tantalum niobium tungsten silicide TaNbW₂Si₈ (space group Cmmm), Cmmm order with 50% unlike pairs by DFT (PBE) → electronic density of states near the Fermi level (within about 0.4 eV) 0.245 states/eV per atom
calcium lead selenide CaPbSe₂ (space group P4/mmm) by PET-OMAD-S (machine-learned potential) → E_form -1.28 eV atom⁻¹
IrZn intermetallic (space group P6₃/mmc) by DFT (PBEsol) (remark: doubtful) → electronic density of states near the Fermi level (within about 0.2 eV) 0.643 states/eV per atom, mean carrier speed at the Fermi energy 5.862 10⁵ m/s
Si₂CN₄ (space group Aea2), +1.2% biaxial strain in the (001) plane by PBE0@PBE → calculated Eg (direct) 6.539 eV
yttrium tantalum oxide YTaO₄ (space group P4̄m2), at 4.5 GPa by rSCAN → calculated band gap Eg 2.77 eV; vs expt.: YTaO4 (phase not stated): optical gap = 5.1 eV (undoped, absorption and luminescence spectra)
TiW intermetallic (space group P2₁/m), +0.5% biaxial strain in the (001) plane by DFT-LDA → electronic density of states near the Fermi level (within about 0.2 eV) 1.173 states/eV per atom, mean carrier speed at the Fermi energy 3.406 10⁵ m/s, E_strain 0.583 meV per atom, average in-plane stress (σxx + σyy)/2 (tensile > 0) 1.372 GPa
delafossite InCuO₂, -0.8% biaxial strain in the (11-20) plane by SevenNet-l3i5 (machine-learned potential) (remark: without LO-TO splitting) → highest phonon wavenumber at q = 0 (without LO–TO splitting) 633 cm⁻¹; vs expt.: unstrained InCuO2 (3-layer polytype, R-3m): highest zone-centre phonon = 678 cm⁻¹ (powder, Raman)
Mg₂Ag₃In₃ intermetallic (space group P6̄m2) by DFT-LDA → E_form -0.11 eV atom⁻¹